Simulation summary

At the DFT (PBEsol) level, ordered Ge0.625Si0.375 [P3m1, No. 156] shows a formation energy from the elements of 0.02 eV per atom.
At the SevenNet-l3i5 (machine-learned potential) level, TaN [P63/mmc] shows a formation energy from the elements of -1.10 eV per atom. Experiment gives TaN (phase not stated) a formation enthalpy of -252.3 kJ/mol, or -1.307 eV/atom (298 K).
According to r2SCAN+rVV10, WMo3S3Te5 [Cm, No. 8] has a formation energy from the elements of -0.52 eV per atom.
At the DFT-LDA level, Sn2Cd4Se3Te3 [P3m1, No. 156] shows a formation energy from the elements of -0.20 eV per atom.
At the DFT (PBEsol) level, Ga2AlBP4 [P3m1, No. 156] shows a formation energy from the elements of -0.25 eV per atom.
At the DFT (PBEsol) level, Na5SrCaP3 [I-4m2, No. 119] (remark: doubtful: it includes the strain energy of another functional's geometry) shows a formation energy from the elements of -0.54 eV per atom.
According to PBE+rVV10L, La2ScTa [Pmm2, No. 25] (remark: doubtful: it includes the strain energy of another functional's geometry) has a formation energy from the elements of 0.46 eV per atom.
At the MACE-MPA-0 (machine-learned potential) level, Cs2CuInBr6 [I4/mmm, No. 139] shows a formation energy from the elements of -1.28 eV per atom.
According to PET-MAD-S 1.6 (machine-learned potential), ordered Hf0.5Ti0.5Se2 [Pc, No. 7] has a formation energy from the elements of -1.21 eV per atom.
According to PET-OMat-S (machine-learned potential), MgCu2SiTe4 [I-4, No. 82] has a formation energy from the elements of -0.26 eV per atom.
According to DFT (PBE), MgScGaO4 [R3m, No. 160] (remark: doubtful: it includes the strain energy of another functional's geometry) has a formation energy from the elements of -2.62 eV per atom.
According to MACE-MPA-0+D3(BJ) (machine-learned potential), Pb3ZrTi2O9 [Cm, No. 8] has a formation energy from the elements of -2.55 eV per atom.
At the DFT (PBEsol) level, HfZrSnSiO8 [Pmmm, No. 47] shows a formation energy from the elements of -2.71 eV per atom.
According to DFT (PBEsol), Pt2AuAg [P2/m] has a formation energy from the elements of -0.03 eV per atom.
At the PET-OMat-S (machine-learned potential) level, GaN shows a formation energy from the elements of -0.52 eV per atom. Experiment gives it a formation enthalpy of -130 kJ/mol (a quantity whose measured values have been debated).
According to SevenNet-l3i5 (machine-learned potential), NbWSSe3 [P3m1] (remark: doubtful: it includes the strain energy of another functional's geometry) has a formation energy from the elements of -0.73 eV per atom.